* Pt₂CuSi in C2/m: r²SCAN-L mean density of states in a window of roughly ±0.2 eV centred on E_F 0.276 states/eV per atom
* Al₂ZnNiIr₂Zr₃ in Amm2, on the lattice of Ti3Ir2NiZnAl2: DFT-r2SCAN mean density of states in a window of roughly ±0.2 eV centred on E_F 0.459 states/eV per atom
* MnSb2 in I4/mcm: r²SCAN+rVV10 mean density of states in a window of roughly ±0.2 eV centred on E_F 0.486 states/eV per atom, maximum site-projected spin moment 3.739 μB; vs experimental value: MnSb2 (Pnnm): ordered moment = 2.7 μB (for Mn, 4 K, powder neutron diffraction)
* TaNb₂ in C2/m: DFT-r2SCAN mean density of states in a window of roughly ±0.2 eV centred on E_F 1.392 states/eV per atom, Fermi-surface average of v_F 4.799 10⁵ m/s
* AgInSn2 in P4/mmm: r²SCAN+rVV10+SOC mean density of states in a window of roughly ±0.2 eV centred on E_F 0.394 states/eV per atom, Fermi-surface average of v_F 9.644 10⁵ m/s
* Ta3Mo2 in R-3m: DFT-r2SCAN mean density of states in a window of roughly ±0.2 eV centred on E_F 0.741 states/eV per atom, direction-averaged ω_p 5.643 eV, c-axis Drude plasma frequency 5.564 eV, direction-averaged ρλ 9.378 10⁻¹⁶ Ω m², (ρλ)_ab 8.905 10⁻¹⁶ Ω m², product of resistivity and electron mean free path along the c direction 10.49 10⁻¹⁶ Ω m²
* PtCaN in P4/mmm: DFT-HSE06 mean density of states in a window of roughly ±0.2 eV centred on E_F 0.272 states/eV per atom, Fermi-surface average of v_F 9.272 10⁵ m/s
* Ga₅IrTi in P4/mmm: BEEF-vdW mean density of states in a window of roughly ±0.2 eV centred on E_F 0.495 states/eV per atom
* Ga₅PtZr in P4/mmm: DFT-r2SCAN mean density of states in a window of roughly ±0.2 eV centred on E_F 0.368 states/eV per atom
* RuCu2Ag in P3m1: MS2 mean density of states in a window of roughly ±0.2 eV centred on E_F 0.747 states/eV per atom, Fermi-surface average of v_F 4.372 10⁵ m/s
* RhSr₂ in Fm3̄m: MS2 mean density of states in a window of roughly ±0.2 eV centred on E_F 0.957 states/eV per atom, Fermi-surface average of v_F 3.304 10⁵ m/s
* SnPtTe₃S in P3m1: r²SCAN+rVV10 mean density of states in a window of roughly ±0.2 eV centred on E_F 0.347 states/eV per atom